Computed values

crystal  symmetry  system  experimental value  functional  remark  result
orthorhombic Mo2NbO8Ti  Immm  -  -  DFT-PBEsol  -  DOS within ~0.4 eV of EF 0.420 states/eV per atom
GaInS2  -  2D sheet  -  DFT-HSE06  -  computed direct gap Eg,dir 2.833 eV
orthorhombic InLiS2  Pmmm  -  InLiS2 (Pna21): highest zone-centre phonon 400.4 cm⁻¹ (single crystal, polarized infrared reflectivity fit)  PET-OMAD-S (machine-learned potential)  without LO-TO splitting  ω_max(Γ) 312 cm-1
cubic Cu3Ir  Fm-3m  using the CoCu3 cell parameters  -  DFT-PBE  -  average nearest-neighbour interatomic distance 2.484 angstrom; mean Ir-site bond distance (CN = 8) 2.484 angstrom
monoclinic GeLi4SiTe6  Cm  -  -  DFT-PBE  -  average electron effective mass 0.51 m_e
hexagonal CNb  P63/mmc  -  -  MS2  doubtful  average electron speed at the Fermi level 4.286 10⁵ m/s
orthorhombic AgInS  Cmme  -  -  DFT-PBE  doubtful  DOS within ~0.4 eV of EF 0.164 states/eV per atom
monoclinic Fe2GaSb  P21  -  -  SevenNet-0 (machine-learned potential)  without LO-TO splitting  ω_max(Γ) 249 cm-1
triclinic AgAuNb2Sc2  P1  Cm ordering  -  PET-OMat-S (machine-learned potential)  -  average volume per atom 19.4 Å^3/atom
monoclinic Ge4SSe2Te  Pm  -  -  HSE06@PBE  -  computed VBM–CBM gap 1.08 eV
trigonal Mg3SSe2  P3m1  under uniaxial strain of -1.5% in the [11-20] direction  -  DFT-PBE  -  computed direct gap Eg,dir 2.533 eV
orthorhombic AlO3Y  -  -  density 5.35 g/cm³ (orthorhombic, single crystal, undoped), a = 3.68 Å (perovskite, cubic or pseudocubic cell, on the paper's own axes)  DFT-PBE  -  ρ 5.215 g/cm^3; average nearest-neighbour interatomic distance 1.989 angstrom; a-axis length 5.383 angstrom; lattice parameter b 7.438 angstrom; c lattice constant 5.213 angstrom; min. NN distance for Al 1.920 angstrom
orthorhombic GeSi3Ta4  Pmmm  -  -  PET-OMat-S (machine-learned potential)  -  E_form -0.17 eV per atom
trigonal CdMgO4Zn2  P3m1  -  -  WC  -  average electron effective mass 0.15 m_e
trigonal MoSSeTe2W  P3m1  (0001) biaxial strain, ε = +1.5%  -  DFT (LDA)  doubtful: the gap is so narrow that the bands may be crossed or inverted  computed direct gap Eg,dir 0.565 eV
orthorhombic PdRuSi  Amm2  -  -  DFT-PBEsol  -  E_form -0.47 eV per atom
rhombohedral C2ScTa  R-3m  -  -  DFT-r2SCAN  without LO-TO splitting  ω_max(Γ) 725 cm-1
cubic CoIr3Sb4Zr4  P-43m  -  -  DFT-PBEsol  doubtful  mh* (harmonic average over directions) 1.220 m_e
tetragonal Mg2O6TaY  P4/mmm  using the Mg2ScTaO6 cell parameters  -  DFT-r2SCAN  -  average nearest-neighbour interatomic distance 2.060 angstrom; mean Y-site bond distance (CN = 6) 2.018 angstrom
rhombohedral KLuS2  R-3m  -  -  DFT-PBE  -  average electron effective mass 0.54 m_e
monoclinic C5Ge9Si2  Pm  at a pressure of 4 GPa  -  GFN1-xTB (tight binding)  -  DOS within ~0.4 eV of EF 0.219 states/eV per atom
monoclinic Cu2InO4Sc  P2/m  (001) biaxial strain, ε = -0.5%  -  SevenNet-0 (machine-learned potential)  -  elastic strain energy 0.420 meV atom⁻¹; average of the two in-plane principal stresses (tension taken as positive) -0.983 GPa
monoclinic Ge2Sb2Te5  Cm  -  -  PET-MAD-S 1.6 (machine-learned potential)  -  average volume per atom 31.8 Å^3/atom
trigonal AsB3InN3  P3m1  -  -  GFN1-xTB (tight binding)  -  lowest optical-branch frequency at the BZ center (negative for an imaginary mode) 21.49 cm-1
hexagonal CdS2Sn  P-6m2  -  -  DFT (LDA)  -  average volume per atom 27.9 Å^3/atom
L10 AuCu  P4/mmm  -  -  rev-vdW-DF2  -  DOS within ~0.2 eV of EF 0.286 states/eV per atom
tetragonal MgO3Zn2  I-4m2  (001) biaxial strain, ε = +2.4%  -  vdW-DF-C09  without LO-TO splitting  ω_max(Γ) 571 cm-1
cubic HfO4Si  F-43m  (001) biaxial strain, ε = -2.25%  unstrained HfO4Si (amorphous): band gap 6.0 eV  HSE06@PBE  -  computed VBM–CBM gap 6.33 eV
monoclinic GeSiTi  C2/c  (001) biaxial strain, ε = +0.8%  -  DFT-PBEsol  -  a-axis length 4.921 angstrom; lattice parameter b 8.433 angstrom; c lattice constant 4.954 angstrom; ρ 5.529 g/cm^3; average nearest-neighbour interatomic distance 2.567 angstrom; shortest Si–neighbor distance in the first coordination shell 2.561 angstrom
trigonal S3TeW2  P3m1  -  -  DFT (LDA)  -  computed direct gap Eg,dir 0.997 eV
orthorhombic B2CSiZn  Pmn21  at a pressure of 6 GPa  -  DFT (LDA)  -  DOS within ~0.2 eV of EF 0.169 states/eV per atom
WSSe  -  sheet, +1% uniaxial strain in its plane, at right angles to a shortest lattice vector  -  Stillinger-Weber (force field)  -  elastic strain energy 1.141 meV atom⁻¹; uniaxial membrane stress (negative in compression) 1.222 N/m